Calculations on Au in Fm-3m with DFT-PBE yield a mean density of states in a window of roughly ±0.2 eV centred on E<sub>F</sub> of 0.291 states/eV per atom, an average electron speed at the Fermi level of 13.29 10⁵ m/s, a shear modulus (VRH average) of 19.12 GPa, a Young's modulus E in the Hill approximation of 54.86 GPa, an elastic tensor component C<sub>11</sub> of 155.7 GPa and an elastic tensor component C<sub>12</sub> of 133.4 GPa. Experiment gives it a shear modulus of 27 GPa, a Young's modulus of 80 GPa (fcc, 293 K), a C11 of 186 GPa (fcc, single crystal, 298 K) and a C12 of 162.98 GPa (single crystal, 296.5 K).

Calculations on Pd<sub>4</sub>SnN<sub>4</sub> (palladium tin nitride) in P-43m with DFT-r2SCAN yield a mean density of states in a window of roughly ±0.2 eV centred on E<sub>F</sub> of 0.932 states/eV per atom.